Calculated properties

According to GLLB-SC, Sc2AlN3 [P-3m1, no. 164] has a harmonic average of the effective mass of holes over crystal directions of 0.526 m_e. According to PBEsol, NiAs-type CrSb [P63/mmc] has a N(E) within ~0.4 eV of EF of 0.600 states/eV per atom, a spin polarization ratio near the Fermi energy of 27.30 % and a largest single-site spin moment (m_max) of 2.631 μ_B. Experiment gives it an ordered moment of 2.7 μB (hexagonal, for Cr, neutron diffraction). At the PBEsol level, InScN2 [C2/m, no. 12] shows an electron effective mass of 0.44 m_e. At the LDA level, Ta2O5 [Cmmm, no. 65] (-2% uniaxial strain along [010]) shows a volume per atom of 13.3 Å³/atom. When unstrained Ta2O5 (Pmmm) is measured, the volume is 12.73 Å³/atom (diffraction). At the LDA level, trigonal Te (+3% biaxial strain in the (0001) plane, other dimensions held) shows a strain energy of 11.52 meV/atom and an average of the two in-plane principal stresses (tension taken as positive) of 1.789 GPa. At the r²SCAN+D3(BJ) level, Bi2O2ICl [Pmn2_1, no. 31] shows a formation energy of -1.23 eV atom⁻¹. According to LAK, BaTaNb2O6 [Cm, no. 8] has a N(E) within ~0.2 eV of EF of 0.265 states/eV per atom. At the PBEsol level, GaAlO3 [R32, no. 155] (remark: doubtful) shows a harmonic average of the effective mass of holes over crystal directions of 1.737 m_e. At the r2SCAN level, CdHgS2 [R3m, no. 160] (+1.2% biaxial strain in the (0001) plane) shows a volume per atom of 26.1 Å³/atom. According to CHGNet 0.3.0 (machine-learned potential), HfTaTi2O8 [Pmmm, no. 47] (-1% biaxial strain in the (001) plane) has a strain energy of 3.565 meV/atom and an average of the two in-plane principal stresses (tension taken as positive) of -4.826 GPa. At the MACE-MPA-0 (machine-learned potential) level, HfNb2CN2 [P-3m1, no. 164] shows a formation energy of -1.14 eV atom⁻¹. According to PBEsol, SnGe2Si3N8 [C2/m] (+2.4% uniaxial strain along [100]) has a softest optical mode frequency at q = 0 (negative if unstable) of 109.5 cm^-1. At the PBE level, CdZn2S3 [R3, no. 146] (+1% biaxial strain in the (0001) plane) shows an ε⊥ (normal to the (0001) plane) of -0.671 %. According to rigid-ion Morse (force field), cubic perovskite BaTiO3 (+2% uniaxial strain along [001]) has a volume per atom of 12.9 Å³/atom. In experiments on unstrained BaTiO3 (Pm-3m), the volume is 12.86 Å³/atom (diffraction). According to WC, a sheet of HfZrSe4 (on the lattice of HfZrS4) has a workfunction of 5.25 eV. According to PET-OMat-S (machine-learned potential), PtNiGeSi [Pmn2_1, no. 31] (+2.4% biaxial strain in the (001) plane) has a volume per atom of 14.9 Å³/atom. According to PW91, Mo4FeCoB4 [P4/m, no. 83] (+2% biaxial strain in the (110) plane) has a N(E) within ~0.2 eV of EF of 0.576 states/eV per atom, a spin polarization ratio near the Fermi energy of -16.67 % and a largest single-site spin moment (m_max) of 1.878 μ_B. At the PBEsol level, AgBi2 [I4/mmm, no. 139] shows a formation energy of 0.10 eV atom⁻¹. According to PBE, LiZnC12 [P6/mmm, no. 191] (-0.8% biaxial strain in the (11-20) plane) has a volume per atom of 13.3 Å³/atom. At the PBE level, CdZnSSe [Pmm2, no. 25] (remark: doubtful) shows an average ε∞ of 6.955 and a long-wavelength index of refraction (isotropic average) of 2.637. According to LDA, NaBr2F [P4/mmm, no. 123] (at 1 GPa) has a volume per atom of 21.1 Å³/atom. According to PBE+D3(BJ), CuBiH4 [Cmmm, no. 65] has a unit cell dimension a of 6.258 Å, a unit-cell parameter b of 6.903 Å, a cell parameter along the c axis of 3.046 Å, a mass density of 6.979 g/cm^3, an average nearest-neighbour interatomic distance of 1.771 Å and a minimum first-shell distance around H of 1.617 Å. According to HSE06@PBE, MgNb2O6 [Cmmm, no. 65] has a theoretical Eg (direct) of 4.209 eV. Experiment gives MgNb2O6 (Pbcn) an optical gap of 4.2 eV (single crystal, 15 K, optical absorption edge). At the PBE+D3(BJ) level, AlB3N4 [Imm2] (at 2 GPa) shows a volume per atom of 9.7 Å³/atom.